First-principles data

At the GW (G0W0 from PBE) level, ordered W0.5Mo0.5Se2 in No. 187 (remark: doubtful) shows a theoretical band-gap energy of 1.25 eV. In experiments on W0.5Mo0.5Se2 (monolayer, P63/mmc), the optical gap is 1.65 eV (monolayer, 12 K, photoluminescence). According to GGA-PBEsol, TiPdZn2 in No. 225 (uniaxial [110] strain of +0.8%) has a DOS near EF (about ±0.2 eV) of 0.508 states/eV per atom, an avg. Fermi velocity vF of 3.101 10⁵ m/s, an energy relative to the unstrained structure of 0.277 meV/atom and a σ (uniaxial, tension positive) of 0.977 GPa. At the PBEsol+D3(BJ)+U level, NaZnHF2 in No. 47 shows a theoretical band-gap energy of 3.46 eV. At the GGA-PBEsol level, BaSrZr2O6 in Amm2 (-3% biaxial strain in the (100) plane) shows a conduction-band effective mass of 0.47 m_0. According to GGA-PBEsol, monoclinic GaAlO3 in C2/m (+1.5% biaxial strain in the (001) plane) (remark: doubtful) has a mean biaxial stress (tension positive) of 5.558 GPa. At the GGA-PBE level, RuMnPtNi in No. 47 shows a total magnetic moment per atom of 0.71 μ_B/atom. At the WC level, Cs2PbCdCl6 in P4/mmm shows a conduction-band effective mass of 0.37 m_0. At the GGA-PBEsol level, Ta2AlNi in No. 25 (at 8 gigapascals) shows a Fermi-level density of states of 0.823 states/eV per atom and an avg. Fermi velocity vF of 2.590 10⁵ m/s. At the PBE+U level, Ba3Cr2O5F2 in No. 139 shows a formation energy from the elements of -3.04 eV atom⁻¹. At the WC level, ordered Hf0.5Zr0.5O2 in No. 14 (-1.5% biaxial strain parallel to (001)) shows a theoretical band-gap energy of 3.58 eV. According to PBE+SOC, HfSi2 in No. 71 has a DOS near EF (about ±0.2 eV) of 0.569 states/eV per atom and an avg. Fermi velocity vF of 5.547 10⁵ m/s. At the GGA-PBEsol level, Bi4NO4I in No. 12 shows a theoretical band-gap energy of 0.32 eV.